First-principles data

compound  space group  system  functional  remark  result  experiment
Bi2FeAlO6  R3  +2% biaxial strain in the (0001) plane  PBE+U  not the ground state  theoretical bandgap energy 2.0 eV  -
ordered PbS0.5Se0.5  P2/m, no. 10  -  r²SCAN  doubtful  average electron effective mass 0.16 m_e  -
Sc2PBr  P4/mmm  -  PBEsol  -  density of states N(E) averaged over approximately EF ± 0.2 eV 1.165 states/eV per atom; average electron speed at the Fermi level 2.730 10⁵ m/s  -
Ba2OTe  R-3m, no. 166  -  r²SCAN  -  theoretical bandgap energy 1.4 eV  Ba2OTe (P4/nmm): band gap 2.93 eV (single crystal, optical absorption edge)
Rb2Se3  Cmc21, no. 36  -1.5% uniaxial strain parallel to [010]  PBEsol  -  first-shell Rb bond distance (max.) 3.907 angstrom; strain averaged over the two transverse directions 0.451 %  -
B1 zirconium carbide  -  -  PBE  -  B0 230 GPa  bulk modulus 214.2 GPa (NaCl type (B1), 298 K, sample density 6.118 g/cm3)
TaTiC2  P4/mmm, no. 123  -  PBEsol  without LO-TO splitting  top zone-centre optical mode 641 cm^-1  -
HfGeSi  Fdd2, no. 43  P = 1.5 GPa  PBEsol  -  density of states N(E) averaged over approximately EF ± 0.2 eV 0.312 states/eV per atom  -
tungsten ditelluride  Pmn21, no. 31  +2% uniaxial strain parallel to [010]  PBE+D3(BJ)  -  first-shell W bond distance (max.) 2.870 angstrom; strain averaged over the two transverse directions -0.731 %  -
WMoSTe2Se  Pmn21  +2.4% biaxial strain in the (010) plane  MACE-MPA-0+D3(BJ) (machine-learned potential)  -  V/N 23 Å^3/atom  -
Ga2SeS  -  sheet  PBE+D3  doubtful  VBM depth below vacuum 6.1 eV  -
ordered In0.25Al0.75As  Amm2, no. 38  biaxially strained by -1% in the (010) plane  r²SCAN  -  theoretical minimum direct energy gap 1.520 eV  -
ordered CdSe0.5Te0.5  P-6m2, no. 187  P = 6 GPa  PBE  -  volumetric strain -8.782 %  -
calcium digermanide  P-3m1, no. 164  -  PBE+D3(BJ)  doubtful: it includes the strain energy of another functional's geometry  enthalpy of formation -0.5 eV atom⁻¹  -
Ta2LaNaO7  P4/mmm, no. 123  -  PBEsol  -  V/N 15 Å^3/atom  -
BiCuLi2  Fm-3m, no. 225  P = 4 GPa  PET-MAD-S 1.6 (machine-learned potential)  without LO-TO splitting  top zone-centre optical mode 368 cm^-1  -
manganese phosphorus triselenide  R-3, no. 148  P = 4 GPa  LDA  -  net magnetic moment μ 0.0 μB per atom  -
CdZnO2  R3m  +2% biaxial strain in the (0001) plane  PBEsol0  -  theoretical bandgap energy 1.9 eV  -
zinc-blende germanium carbide  F-43m, no. 216  biaxially strained by +2% in the (001) plane  PBEsol  -  V/N 12 Å^3/atom  -
tungsten diselenide  -  nanosheet, biaxial in-plane strain ε = +1%  PBE  -  CBM depth below vacuum 3.7 eV  -
SnPbTe2  R-3m, no. 166  -  LDA  -  unit-cell edge length a 4.447 angstrom; c 21.82 angstrom; density ρ 7.747 g/cc; average distance from each atom to its closest neighbor 3.130 angstrom  -
Ti2ZrBa3O9  P4mm, no. 99  -0.5% uniaxial strain parallel to [001]  PBEsol  -  V/N 13 Å^3/atom  -
CrMnLi2F7  Imma, no. 74  -  r²SCAN  -  maximum spin magnetic moment on a single atom 4.600 Bohr magnetons  -
zirconium monochloride  -  nanosheet, biaxial in-plane strain ε = +0.8%  PBEsol  -  vacuum work function 3.8 eV  -
PdMoWSi3  Amm2, no. 38  -  MACE-MPA-0 (machine-learned potential)  -  G_VRH 75.59 GPa; Hill-averaged Young's modulus 202.9 GPa; polycrystalline Poisson's ratio ν (Hill average) 0.342; aggregate compressional wave velocity VP 5.818 km s⁻¹; isotropic aggregate VS 2.852 km s⁻¹; Debye temperature from elastic constants 395.6 K  -
Mo2WTaSe8  Pmm2, no. 25  biaxially strained by +2% in the (010) plane  PBE+D3(BJ)  -  unit-cell edge length a 3.384 angstrom; b lattice parameter 12.54 angstrom; c 5.869 angstrom; density ρ 7.926 g/cc; average distance from each atom to its closest neighbor 2.554 angstrom; distance from tungsten to the closest atom in its first coordination shell 2.548 angstrom  -
niobium diselenide  -  nanosheet, biaxial in-plane strain ε = +0.5%  PET-MAD-S 1.6 (machine-learned potential)  without LO-TO splitting  top zone-centre optical mode 276 cm^-1  -
tetragonal perovskite potassium niobate  -  +1.6% uniaxial strain parallel to [100]  PBEsol  -  lowest zone-center optical phonon frequency (negative if imaginary) -221.0 cm^-1; orientationally averaged electronic relative permittivity εr,∞ 5.926; direction-averaged n(0) 2.434  unstrained KNbO3 (Amm2): electronic permittivity 4.69, refractive index 2.33 (at 633 nm)
Mn2Sc  P63/mmc, no. 194  in the unit cell of TaMn2  LDA  -  density of states N(E) averaged over approximately EF ± 0.4 eV 1.087 states/eV per atom  -
Al6Cu2CoMn3  P4/mmm, no. 123  P = 20 GPa  LDA  -  theoretical bandgap energy 0.0 eV  -
alpha-manganese telluride  -  (10-10)-layered antiferromagnetic order  PBE  -  V/N 24 Å^3/atom  MnTe (P63/mmc): volume 25.08 Å³/atom (diffraction)
ordered Ge0.5Sn0.5O  P4mm, no. 99  -  optB88-vdW  -  theoretical bandgap energy 1.1 eV  -